Crystal; Symmetry; Case; Method; Remark; E_form [eV per atom]; experiment
AlBNAs; No. 25; -; revTPSS; doubtful: it includes the strain energy of another functional's geometry; -0.22; -
Hf8N5; P-4m2; -; GGA-PBEsol; -; -1.56; -
CaF2-type PtAl2; -; -; SCAN; doubtful: it includes the strain energy of another functional's geometry; -1.17; formation enthalpy -252 kJ/mol (quoted from the de Boer and Pretorius compilations)
Zr3NiSi4; No. 6; -; AM05; -; -0.73; -
β-Si3N4; -; -; PET-OMat-S (machine-learned potential); -; -1.16; formation enthalpy -828 kJ/mol (powder, 298.15 K, fluorine combustion calorimetry)
CuGaS2; Amm2; -; WC; -; -0.57; -
PbAl2TiO6; No. 123; -; SevenNet-l3i5 (machine-learned potential); -; -2.18; -
Ga2InNSb2; P3m1; -; PET-OMat-S (machine-learned potential); -; 0.27; -
MnNbO4; No. 13; -; GGA-PBEsol; not the ground state; -2.26; -
SnGe6SeTe6; No. 8; -; GGA-PBEsol; doubtful: it includes the strain energy of another functional's geometry; -0.12; -
Ga2AlPAs2; Imm2; -; GGA-PBE; -; -0.42; -
TaAlCo6; No. 187; -; AM05; doubtful: it includes the strain energy of another functional's geometry; -0.17; -
Ni5Hg4Ga; No. 83; -; GGA-PBEsol; doubtful: it includes the strain energy of another functional's geometry; 0.02; -
Sr3Dy2CoCd4; P4/mmm; -; GGA-PBE; -; -0.12; -
VNb2N3; No. 187; -; GGA-PBEsol; -; -1.30; -
BP; No. 194; -; MACE-MPA-0 (machine-learned potential); doubtful: it includes the strain energy of another functional's geometry; -0.03; BP (cubic, F-43m): formation enthalpy -0.629 eV/atom (295 K, from violet phosphorus)
WC-type NbN; -; -; revPBE; -; -1.22; NbN (phase not stated): formation enthalpy -59 kcal/mol (298 K)
CdZnP4; F222; -; vdW-DF-cx; -; -0.09; -
Ge3HfO8; C2/m; -; GGA-PBE; -; -2.04; -
InP; No. 140; -; GGA-PBE; -; 0.25; InP (F-43m): formation enthalpy -88.7 kJ/mol, or -0.46 eV/atom (298 K)
Mg2BiCl; No. 160; -; MACE-MPA-0 (machine-learned potential); -; -0.61; -
ZnSiO3; C2/m; -; GGA-PBE; -; -2.03; ZnSiO3 (orthorhombic, Pbca): formation enthalpy -1232 kJ/mol
NbW2TaSi5; No. 8; -; rev-vdW-DF2; -; -0.19; -
PdPtSi2; No. 26; -; GGA-PBE; -; -0.60; -
K5Sr2P3; No. 69; -; GGA-PBE; -; -0.51; -
Ti3Ge; No. 223; -; r2SCAN+rVV10; doubtful: it includes the strain energy of another functional's geometry; -0.45; -
PbSiP2; P3m1; -; r²SCAN; doubtful: it includes the strain energy of another functional's geometry; -0.01; -
CdZn2Se3; No. 156; P3m1 configuration, 33% heteroatomic pairs; r²SCAN; -; -0.79; -
NaHgBr2; R-3m; -; LAK; doubtful: it includes the strain energy of another functional's geometry; -1.01; -
Ba10N5ClBr4; No. 166; -; RPBE; doubtful: it includes the strain energy of another functional's geometry; -1.08; -
MgSnO2; No. 105; -; SevenNet-l3i5 (machine-learned potential); -; -1.77; -
TaSnS2Se2; No. 187; -; LDA; doubtful: it includes the strain energy of another functional's geometry; -0.52; -